Ga₂BaSiSe₆ (space group P1, no. 1) | DFT (r2SCAN) | average volume per atom 26.9 Å3/atom
MoH (space group P4₂/mmc, no. 131) | DFT (r2SCAN) | average volume per atom 9.4 Å3/atom
NbDyPb₂O₆ (space group R3, no. 146) | DFT (r2SCAN) | average volume per atom 14.7 Å3/atom
KAgBi2S4 (space group Cmc21) | DFT (r2SCAN) | average volume per atom 26.8 Å3/atom
kawazulite (Bi₂Te₂Se) | r²SCAN+D3 | average volume per atom 33.0 Å3/atom
SiPCl (space group P3m1) | r²SCAN+rVV10 | average volume per atom 22.5 Å3/atom
ThNa₂P₂ (space group P3̄m1, no. 164) | DFT (r2SCAN) | average volume per atom 24.6 Å3/atom
NaTaN2 (space group R-3m) | DFT (r2SCAN) | average volume per atom 11.9 Å3/atom
CdAu₂Ti (space group Fm3̄m, no. 225) | DFT (r2SCAN) | average volume per atom 17.6 Å3/atom
Na2Ca5I12 (space group C2/m) | DFT (r2SCAN) | average volume per atom 41.3 Å3/atom
germanium telluride (space group P6₃mc, no. 186) | DFT (r2SCAN) | average volume per atom 40.2 Å3/atom [measured: GeTe (Fm-3m): volume 27.16 Å³/atom (diffraction)]
Li2MgPb3 (space group P4/mmm) | DFT (PBEsol) | average volume per atom 23.0 Å3/atom
LiReO4 (space group I41/a) | DFT (r2SCAN) | average volume per atom 12.9 Å3/atom [measured: LiReO4 (P-1): volume 14.47 Å³/atom (diffraction)]
Al₂SrTe₄ (space group I422, no. 97) | r²SCAN+rVV10 | average volume per atom 33.0 Å3/atom
KP₂N₃F₂ (space group Pmn2₁, no. 31) | DFT (r2SCAN) | average volume per atom 13.2 Å3/atom
calcium hexafluorozirconate (space group P2₁/m, no. 11), NM calculation | DFT (r2SCAN) | average volume per atom 12.0 Å3/atom
KRbSe (space group Pnma, no. 62) | r²SCAN+rVV10 | average volume per atom 35.1 Å3/atom
thallium antimony sulfide (space group P2₁/c, no. 14) | r²SCAN+rVV10 | average volume per atom 26.1 Å3/atom [measured: TlSbS2 (P-1): volume 26.66 Å³/atom (diffraction)]
CuTa₂H₃ (space group P4/nmm, no. 129) | DFT (r2SCAN) | average volume per atom 9.2 Å3/atom
NaC₃ (space group P3̄m1, no. 164) | DFT (r2SCAN) | average volume per atom 15.5 Å3/atom
MnP-type iridium monosilicide (space group Pnma, no. 62) | DFT (r2SCAN) | average volume per atom 14.1 Å3/atom [measured: volume 13.99 Å³/atom (diffraction)]
K3Cd2ZnSb3 (space group Cmcm) | r²SCAN+rVV10 | average volume per atom 32.6 Å3/atom
Li2Si6O13 (space group Cc) | r²SCAN+rVV10 | average volume per atom 13.5 Å3/atom
cesium bromodiiodide (space group Pnma, no. 62) | DFT (r2SCAN) | average volume per atom 45.5 Å3/atom
GaBP2 (space group R3m) | DFT (r2SCAN) | average volume per atom 15.8 Å3/atom
PdBa₂H₆ (space group Fmmm, no. 69) | DFT (r2SCAN) | average volume per atom 15.3 Å3/atom
TaMo2N (space group P4/nmm) | DFT (r2SCAN) | average volume per atom 13.2 Å3/atom
MoZr₆Sb₂ (space group P6̄2m, no. 189) | DFT (PBEsol) | average volume per atom 21.3 Å3/atom
B2 GaIr | DFT (r2SCAN) | average volume per atom 13.9 Å3/atom [measured: volume 13.55 Å³/atom (diffraction)]
SnCrCs₂Cl₆ (space group I4/mmm, no. 139) | hybrid DFT (HSE06) | average volume per atom 30.9 Å3/atom
orthorhombic lead(II) oxide | r²SCAN+rVV10 | average volume per atom 19.2 Å3/atom [measured: volume 19.08 Å³/atom (diffraction)]
Sr2PbSe3 (space group I4/mmm) | r²SCAN+rVV10 | average volume per atom 29.9 Å3/atom